First-principles data

Mn3Fe3Sn2 (space group P4mm) by RPBE (remark: doubtful: it includes the strain energy of another functional's geometry) → formation energy from the elements 0.14 eV/atom
Bi2InGaO6 (space group P-6m2) by HSE06@PBE → theoretical energy band gap 2.34 eV
Ba3Ti2SnO9 (space group Cmmm), at a pressure of 10 GPa by LAK → mean atomic volume 12.9 Å³ per atom
Co (space group Fm-3m), at 10 GPa by PBE → density of states N(E) averaged over approximately EF ± 0.2 eV 1.142 states/eV per atom, Fermi velocity averaged over the Fermi surface 3.770 10⁵ m/s, spin polarisation near the Fermi level -74.29 %, maximum spin magnetic moment on a single atom 1.620 μB, direction-averaged ωp 7.569 eV, ⟨ρλ⟩ (orientational average) 4.435 10⁻¹⁶ Ω m²; vs observed: Co (P63/mmc): product of resistivity and mean free path 12.2 10⁻¹⁶ Ω m² (film, by Fuchs' model, Fuchs-Sondheimer fit of resistivity against thickness); Co (P63/mmc) at ambient pressure: plasma energy 3.97 eV (Drude fit by eye to infrared optical constants); Co (cubic close-packed (fcc), nanocrystalline, Fm-3m): ordered moment 1.8 μB (film, 21.6 nm, for Co, 300 K, SQUID magnetometry)
Mg2GeSnN4 (space group Pc), biaxially strained by +1% in the (001) plane by PBE → a-axis lattice constant 5.439 angstrom, unit cell dimension b 6.892 angstrom, length of lattice vector c 5.704 angstrom, mass per unit volume 4.597 g cm⁻³, average distance from each atom to its closest neighbor 1.992 angstrom, minimum distance from N to its nearest neighbors 1.890 angstrom
Ta2O5 (tantalum pentoxide) (space group I4/mmm), at a pressure of 7.5 GPa by optB88-vdW → mean atomic volume 18.2 Å³ per atom; vs observed: Ta2O5 (Pmmm) at ambient pressure: volume 12.73 Å³/atom (diffraction)
Tl4SnS4 (space group P-43m) by LDA → formation energy from the elements -0.41 eV/atom
KI (potassium iodide) (space group Fm-3m), at a pressure of 1.5 GPa by r2SCAN+D3(BJ) → theoretical Eg (direct) 4.934 eV; vs observed: KI (B1 (NaCl-type), Fm-3m) at ambient pressure: band gap 6.2 eV
TiMo5 (space group P4/mmm), uniaxially strained by -1% along [100] by PBE → theoretical energy band gap 0.00 eV
Nb2RuPt (space group P4/mmm) by rev-vdW-DF2 → formation energy from the elements -0.41 eV/atom
BaSrZr2O6 (space group Amm2), biaxially strained by +3% in the (010) plane by HSE06@PBE → theoretical Eg (direct) 5.162 eV
ZrGeO4 (zirconium germanate) (space group C2/m) by PBEsol (remark: doubtful) → hole eff. mass (directional harmonic avg.) 2.330 m_e
Cd5HgS3Se3 (space group Cm) by MACE-MPA-0 (machine-learned potential) → Hill-averaged shear modulus GH 13.79 GPa, Hill Young's modulus EH 37.46 GPa
SrBaOsO4 (space group I4mm) by PBEsol → mass per unit volume 8.022 g cm⁻³, average distance from each atom to its closest neighbor 2.150 angstrom, a-axis lattice constant 3.900 angstrom, length of lattice vector c 13.04 angstrom, average distance from the Ba site to the atoms in its nearest-neighbour shell 2.521 angstrom
K2BiAsSnS6 (space group P3) by LDA → electron band mass 0.65 m_e
NbWS2Se2 (space group Pm), uniaxially strained by -0.75% along [010] by LDA → density of states N(E) averaged over approximately EF ± 0.4 eV 0.387 states/eV per atom
LaAlO3 (space group Imma) by r2SCAN → formation energy from the elements -3.69 eV/atom; vs observed: La2Al2O6 (R-3c): formation enthalpy -3588 kJ/mol (298 K)
WReS2Se2 (space group P3m1) by PBE → magnetic moment 0.03 μB/atom
Sc2ZrAs2Se2 (space group Pmmm), biaxially strained by +2% in the (001) plane by PBE → density of states N(E) averaged over approximately EF ± 0.2 eV 0.384 states/eV per atom
GdIr3 (space group R-3m) by PBEsol → magnetic moment 1.73 μB/atom
BaFe2PAs (space group I4mm) by MACE-MPA-0 (machine-learned potential) → mean atomic volume 18.8 Å³ per atom
wurtzite indium antimonide (space group P6_3mc) by PBEsol → mean atomic volume 34.6 Å³ per atom; vs observed: InSb (F-43m): volume 34.12 Å³/atom (diffraction)
Fe2PtPd (space group Pmmm) by PBE → mass per unit volume 12.32 g cm⁻³, average distance from each atom to its closest neighbor 2.687 angstrom, a-axis lattice constant 2.717 angstrom, unit cell dimension b 3.764 angstrom, length of lattice vector c 5.445 angstrom, average distance from the Fe site to its 12 nearest neighbors 2.700 angstrom
Nb2Si3C5 (space group R3m), +2% strain along the [0001] axis, no transverse cell relaxation by PBE → density of states N(E) averaged over approximately EF ± 0.2 eV 0.407 states/eV per atom
ZrSiC2 (space group P6_3mc) by r2SCAN → lowest q = 0 optical phonon frequency ν_opt (minus sign if imaginary) 18.92 1/cm, relative permittivity εr (electronic contribution, averaged over directions) 12.21, directionally averaged long-wavelength refractive index 3.494
CdZnSn2O6 (space group R3), biaxially strained by +1% in the (0001) plane by PBE+D3(BJ) → theoretical energy band gap 1.12 eV
Ga2AsBr (space group R3m), +1% biaxial (0001) strain at constant perpendicular cell length by rev-vdW-DF2 → average distance from each atom to its closest neighbor 2.575 angstrom, minimum distance from Br to its nearest neighbors 2.766 angstrom, longest Br bond length in the first coordination shell 2.766 angstrom
InP (indium phosphide) (space group P6_3/mmc) by PBEsol → mean atomic volume 20.6 Å³ per atom; vs observed: InP (F-43m): volume 25.41 Å³/atom (diffraction)
matlockite-type BaFCl (space group P4/nmm), uniaxially strained by +0.5% along [110] by AM05 → mean atomic volume 23.5 Å³ per atom; vs observed: unstrained BaFCl (P4/nmm): volume 23.25 Å³/atom (diffraction)
LiLaBi2 (space group P4/nmm), -0.75% uniaxial strain along [110] by PW91 (remark: doubtful) → density of states N(E) averaged over approximately EF ± 0.2 eV 0.237 states/eV per atom
MgCu2-type ZrZn2 by LDA → density of states N(E) averaged over approximately EF ± 0.2 eV 1.231 states/eV per atom
Ag2GeO3 (silver metagermanate) (space group Pmmn) by PBEsol (remark: without LO-TO splitting) → highest phonon wavenumber at q = 0 (without LO–TO splitting) 796 1/cm